{"compound": "rock-salt sodium chloride", "method": "MS2", "P-wave velocity [km/s]": 4.87, "shear-wave speed [km/s]": 2.83, "Debye temperature θ_D [K]": 333, "experiment": "longitudinal speed of sound 4.556 km/s (B1 rock salt, 300 K, ultrasonic measurement on single crystals), transverse speed of sound 2.605 km/s (rock salt, 295 K, Hill average of measured single-crystal constants, ultrasonic pulse), Debye temperature 320 K (near absolute zero)"}
{"compound": "TmNi₂B₂C (thulium nickel borocarbide)", "space_group": "I4/mmm, no. 139", "method": "r²SCAN+D4", "P-wave velocity [km/s]": 6.13, "shear-wave speed [km/s]": 3.16, "Debye temperature θ_D [K]": 477, "experiment": "TmNi2B2C (phase not stated): Debye temperature 320 K (1.5 to 400 K, calorimetric, specific heat)"}
{"compound": "KI", "space_group": "Fm-3m", "method": "RPBE", "P-wave velocity [km/s]": 2.34, "shear-wave speed [km/s]": 1.34, "Debye temperature θ_D [K]": 118, "experiment": "longitudinal speed of sound 2.57 km/s (298 K), transverse speed of sound 1.371 km/s (NaCl structure, polycrystal, derived from elastic constants and density, VRH average), Debye temperature 131 K (calorimetric, limit T to 0 K)"}
{"compound": "La₂O₂(SO₄) (lanthanum oxysulfate)", "space_group": "C2/c, no. 15", "method": "BEEF-vdW", "P-wave velocity [km/s]": 5.19, "shear-wave speed [km/s]": 2.62, "Debye temperature θ_D [K]": 358, "experiment": "Debye temperature 360 K (powder, calorimetric, common value for Y, La and Eu compounds, +/-50 K, heat-pulse calorimetry)"}